DFT results

Co9TiTa2 (P-3m1), +1.5% (0001) biaxial strain by PBEsol (remark: without LO-TO splitting) -> highest-frequency Γ mode without LO–TO splitting 289 cm^-1
Al2Mg2Te4Se (P-3m1), ε_[1-100] = -0.5%, uniaxial by r2SCAN+D3(BJ) (remark: without LO-TO splitting) -> highest-frequency Γ mode without LO–TO splitting 419 cm^-1
MoV2O8 (Cmm2) by PBEsol (remark: without LO-TO splitting) -> highest-frequency Γ mode without LO–TO splitting 970 cm^-1
CuIn2AsSe2 (I-4m2), +3% biaxial strain in the (001) plane, other dimensions held by PBEsol+SOC (remark: without LO-TO splitting) -> highest-frequency Γ mode without LO–TO splitting 202 cm^-1
MgCaS2 (P4/mmm) by PBEsol (remark: without LO-TO splitting) -> highest-frequency Γ mode without LO–TO splitting 320 cm^-1
Cu2Ni3La (P6/mmm), -1.2% (0001) biaxial strain by PBEsol (remark: without LO-TO splitting) -> highest-frequency Γ mode without LO–TO splitting 302 cm^-1
FeCrTa2 (P4/mmm) by PBEsol (remark: without LO-TO splitting) -> highest-frequency Γ mode without LO–TO splitting 302 cm^-1
L12 SnPd3, +1.2% (001) biaxial strain by r²SCAN (remark: without LO-TO splitting) -> highest-frequency Γ mode without LO–TO splitting 197 cm^-1
Hg3Zn5S5Se3 (P3m1), -2.4% biaxial strain in the (0001) plane by Stillinger-Weber (force field) (remark: without LO-TO splitting) -> highest-frequency Γ mode without LO–TO splitting 458 cm^-1
Al2Ga3N4P (Cm), -2% (010) biaxial strain by PET-OMat-S (machine-learned potential) (remark: without LO-TO splitting) -> highest-frequency Γ mode without LO–TO splitting 696 cm^-1
AuNiRh4 (P4/mmm) by LDA (remark: without LO-TO splitting) -> highest-frequency Γ mode without LO–TO splitting 255 cm^-1
ZnGeO3 (Amm2), ε_[010] = +1.6%, uniaxial by PBEsol (remark: without LO-TO splitting) -> highest-frequency Γ mode without LO–TO splitting 799 cm^-1
PtMo2Ta (P4_2/mmc) by MACE-MPA-0 (machine-learned potential) (remark: without LO-TO splitting) -> highest-frequency Γ mode without LO–TO splitting 151 cm^-1
Zn6S3SeTe2 (P3m1) by r²SCAN (remark: without LO-TO splitting) -> highest-frequency Γ mode without LO–TO splitting 331 cm^-1
SiGe (Imm2) by PET-OMat-S (machine-learned potential) (remark: without LO-TO splitting) -> highest-frequency Γ mode without LO–TO splitting 439 cm^-1; vs measured: Si0.5Ge0.5 (diamond-type random alloy, Fd-3m): highest zone-centre phonon = 490 cm⁻¹ (film, 300 K, Raman scattering)
RbCsAg3AuAs2 (Cm) by PBEsol (remark: without LO-TO splitting) -> highest-frequency Γ mode without LO–TO splitting 298 cm^-1
Ge3Si7 (Imm2), ε_[010] = +1%, uniaxial by SevenNet-l3i5 (machine-learned potential) (remark: without LO-TO splitting) -> highest-frequency Γ mode without LO–TO splitting 441 cm^-1; vs measured: Ge3Si7 (alloy, Fd-3m): highest zone-centre phonon = 499 cm⁻¹ (film, Raman)
Ni8ReCr (P4/m) by r²SCAN (remark: without LO-TO splitting) -> highest-frequency Γ mode without LO–TO splitting 292 cm^-1
AlInN2 (R3m), -0.8% (10-10) biaxial strain by r²SCAN (remark: without LO-TO splitting) -> highest-frequency Γ mode without LO–TO splitting 750 cm^-1
SnCu3 (P6_3/mmc), -1.5% (11-20) biaxial strain by PET-MAD-S 1.6 (machine-learned potential) (remark: without LO-TO splitting) -> highest-frequency Γ mode without LO–TO splitting 231 cm^-1
GaCoBa2 (R3m) by r²SCAN (remark: without LO-TO splitting) -> highest-frequency Γ mode without LO–TO splitting 186 cm^-1
Zr4CN (Cmmm), -1% (010) biaxial strain by PBEsol (remark: without LO-TO splitting) -> highest-frequency Γ mode without LO–TO splitting 602 cm^-1
GeVCSn (Cc), at 5 GPa by r²SCAN (remark: without LO-TO splitting) -> highest-frequency Γ mode without LO–TO splitting 622 cm^-1
Ag5ScSr (I-4m2) by r²SCAN (remark: without LO-TO splitting) -> highest-frequency Γ mode without LO–TO splitting 225 cm^-1